Computed values

- Ba$_{3}$Lu$_{4}$O$_{9}$ (R32, no. 155): HSE06 hybrid DFT mean atomic volume 16 Å3/atom [experiment: Ba3Lu4O9 (R3): volume 16.24 Å³/atom (diffraction)]
- Sr$_{8}$O$_{7}$ (P4/mmm, no. 123): r2SCAN+rVV10 mean atomic volume 19 Å3/atom
- BiSbO$_{2}$S (P-1, no. 2): r2SCAN+D4 mean atomic volume 19 Å3/atom
- Mg$_{4}$Mo$_{2}$O$_{9}$ (C2/c, no. 15): r2SCAN+U mean atomic volume 11 Å3/atom
- Ni8C (C2/m): DFT (PBEsol) mean atomic volume 10 Å3/atom
- Ni$_{2}$InSb (P-6m2, no. 187): r2SCAN meta-GGA mean atomic volume 17 Å3/atom
- Ba$_{3}$O(TeO$_{3}$)$_{2}$ (P2/c, no. 13): r2SCAN meta-GGA mean atomic volume 21 Å3/atom
- SrSi$_{2}$S$_{5}$ (I-42d, no. 122): r2SCAN meta-GGA mean atomic volume 24 Å3/atom
- AgSc$_{2}$Te$_{4}$ (R-3m, no. 166): r2SCAN meta-GGA mean atomic volume 29 Å3/atom
- ZnSiS$_{3}$ (C2/m, no. 12): HSE06 hybrid DFT mean atomic volume 24 Å3/atom
- Y$_{7}$Ir$_{6}$ (R-3m, no. 166): r2SCAN meta-GGA mean atomic volume 21 Å3/atom
- NaGdGe$_{28}$Te$_{6}$Se$_{24}$ (Pm, no. 6): r2SCAN meta-GGA mean atomic volume 26 Å3/atom
- Ir2CuB (Cmcm): r2SCAN meta-GGA mean atomic volume 12 Å3/atom
- Ta4NbWRe4 (I4/mmm): r2SCAN meta-GGA mean atomic volume 16 Å3/atom
- CaMg$_{9}$Si$_{10}$As$_{20}$ (C2, no. 5): r2SCAN meta-GGA mean atomic volume 24 Å3/atom
- Li$_{4}$SrCa$_{3}$Al$_{4}$N$_{8}$ (P1, no. 1): r2SCAN meta-GGA mean atomic volume 12 Å3/atom